monoclinic PdNiSi2 (P21/m); PET-OMat-S (machine-learned potential); incompressibility: 150 GPa
tetragonal ordered Rb0.5K0.5SbO3 (P4/mmm); MACE-MPA-0 (machine-learned potential); incompressibility: 126 GPa
trigonal SrSnMoO6 (P312); SevenNet-0 (machine-learned potential); incompressibility: 79 GPa
rhombohedral CsGeCl3 (cesium germanium trichloride) (R3m); DFT-PBEsol; incompressibility: 14 GPa
trigonal Mg3Cd3S5Se (P3m1); SevenNet-l3i5 (machine-learned potential); incompressibility: 52 GPa
cubic BaTi2SnO6 (Fm-3m); DFT-PBEsol; incompressibility: 185 GPa
monoclinic ordered Ta0.25Nb0.75As0.5Sb0.5 (Cm); PET-OMat-S (machine-learned potential); incompressibility: 145 GPa
trigonal AgPd6AuSn4 (P-3m1); PET-MAD-S 1.6 (machine-learned potential); incompressibility: 117 GPa
monoclinic CSi2O6 (C2); MACE-MPA-0 (machine-learned potential); incompressibility: 90 GPa
NbSiC2 (P3m1), P3m1 order with 38% unlike pairs; PET-MAD-S 1.6 (machine-learned potential); incompressibility: 197 GPa
orthorhombic KLaRu2O6 (Amm2); MACE-MPA-0 (machine-learned potential); incompressibility: 143 GPa
tetragonal La2RuAlO6 (P4/mmm); MACE-MPA-0 (machine-learned potential); incompressibility: 207 GPa
cubic CoRu3Si8 (Pm-3m); DFT-PBEsol; incompressibility: 186 GPa
Pd (Fm-3m); EAM (force field); incompressibility: 195 GPa [experiment: bulk modulus = 181 GPa]
tetragonal Ca2ZrSnO6 (P4/mmm); MACE-MPA-0 (machine-learned potential); incompressibility: 154 GPa
monoclinic Cu6STeCl2 (C2); PET-OMat-S (machine-learned potential); incompressibility: 63 GPa